Calculated properties

* L12 Fe3Ga (space group Pm-3m), -2% biaxial strain in the (001) plane: HSE03 average DOS within approximately ±0.2 eV of the Fermi level 0.379 states/eV per atom, spin polarization near the Fermi level -31.33 %, max. atomic spin moment m_s 3.050 Bohr magnetons, strain energy E_s -16.25 meV atom⁻¹, half-trace of the in-plane stress tensor (compression negative) 1.310 GPa [observed: unstrained Fe3Ga (Fm-3m): ordered moment = 2.5 μB (for Fe)]